compound, space group, method, result, lab value
Zn₅Sc₄Y, "P4/mmm, No. 123", r²SCAN, DOS at the Fermi level 0.79 per eV per atom, -
Rb4PdP2S8, P-1, r2SCAN+rVV10, main component V_zz of the EFG tensor at P 2.64 ×10²¹ V/m²; asymmetry parameter η of the P EFG tensor 0.83, -
YBaLiO₃, "Cmcm, No. 63", r²SCAN, shortest Li–O distance 1.89 Å; shortest Y–O distance 2.27 Å; shortest Ba–O distance 2.76 Å, -
Lu₂BaS₄, "Pnma, No. 62", r²SCAN, formation energy per atom -2.4 eV per atom, -
CdTe, "R3̄m, No. 166", r2SCAN+rVV10, bulk modulus 15.2 GPa, "CdTe (zincblende, F-43m): bulk modulus = 44.5 GPa"
Pt₂HfMgSb₂, "I4̄2d, No. 122", r²SCAN, shortest Hf–Pt distance 2.70 Å; shortest Pt–Sb distance 2.74 Å; shortest Mg–Pt distance 2.80 Å, -
OsAg₂BaCl₈, "P1̄, No. 2", HSE, computed band-gap energy 1.5 eV, -
Rh₆NbHf, "P4/mmm, No. 123", r²SCAN, DOS at the Fermi level 0.55 per eV per atom, -
InNiSr₃O₆, "C2/c, No. 15", r2SCAN+U, B/G ratio 1.89; longitudinal sound velocity 5.85 km s⁻¹; S-wave velocity V_S 3.26 km s⁻¹; average acoustic velocity 3.63 km s⁻¹; Θ_D 453 K; minimum phonon thermal conductivity 1.2 W/mK, -
Pd₅BaAs₂, "Immm, No. 71", r²SCAN, cell volume per atom 19 Å³ per atom, -
ThP₇, "P2₁2₁2₁, No. 19", r²SCAN, 6d-projected electron count per Th site in the occupied bands 2.6; E_F-referenced center of mass of the occupied Th 6d partial DOS -4.37 eV; 5f-projected electron count per Th site in the occupied bands 0.6; E_F-referenced center of mass of the occupied Th 5f partial DOS -2.50 eV; 3p-projected electron count per P site in the occupied bands 3.4; E_F-referenced center of mass of the occupied P 3p partial DOS -4.74 eV, -
Bi₂Pd₈S, "Immm, No. 71", r²SCAN, L* value 79; a* value 1; CIE 1976 b* coordinate 8; C* 9, -
orthorhombic PbCaO₃, -, r²SCAN, VB1–VB2 splitting 0.00 eV, -
stannite SnCdCu₂S₄, "I4̄2m, No. 121", r²SCAN, effective mass of electrons in the (001) plane 0.11 m_e; electron effective mass along the c axis 0.083 m_e, -
Ga₄Pt₃RhLa₂, "P4̄m2, No. 115", r²SCAN, width of the photon-energy range with hyperbolic dispersion 0.00 eV; average interband ε₂ between 800 and 2500 nm 41, -
CdCoAsO₅H, "Pnma, No. 62", r2SCAN+U, average electron effective mass 0.36 m_e, -
GaInS₃, "P1, No. 1", r2SCAN + spin-orbit coupling, r2SCAN gap with SOC 1.11 eV, GaInS3 (P61): band gap = 2.73 eV (imaging spectroscopic ellipsometry)
In₂Cu₂Ca, "C2/m, No. 12", r²SCAN, width of the photon-energy range with hyperbolic dispersion 0.00 eV; average interband ε₂ between 800 and 2500 nm 33, -
C10H4CuN5O2, P-1, r2SCAN+rVV10, effective electron mass at 6° to the a* axis 1.4 m_e; effective electron mass at 21° to the [011̄] direction 2.2 m_e; effective mass of electrons at an angle of 19° to the crystallographic b axis 12 m_e, -
Al₄InZn₃Ba₂, "P4̄m2, No. 115", r²SCAN, 5p-projected electron count per In site in the occupied bands 2.6; E_F-referenced center of mass of the occupied In 5p partial DOS -2.99 eV; 3p-projected electron count per Al site in the occupied bands 2.8; E_F-referenced center of mass of the occupied Al 3p partial DOS -2.30 eV, -
Pu₂CeI₆, "C2/m, No. 12", r2SCAN+rVV10, saturation magnetization 0.46 T; spin polarization of the density of states at the Fermi level 100 %, -
InScMgBr₆, "P312, No. 149", HSE, computed band-gap energy 3.0 eV, -
CrScP, "P6̄2m, No. 189", r²SCAN, ρλ along the worst axis 86.7 ×10⁻¹⁶ Ω m², -
SnPb₄F₁₀, "R3̄m, No. 166", r2SCAN shifted to the HSE06 gap + spin-orbit coupling, photon energy at which the direct absorption coefficient reaches 1 μm⁻¹ 4.35 eV; computed absorption onset relative to the band gap 0.17 eV; photon energy at which the direct absorption coefficient reaches 10 μm⁻¹ 5.22 eV; absorption coefficient at 589 nm from direct transitions 0.00 per μm; limiting efficiency of a 0.5-micrometre-thick solar cell based on the direct absorption spectrum 0.0 %, -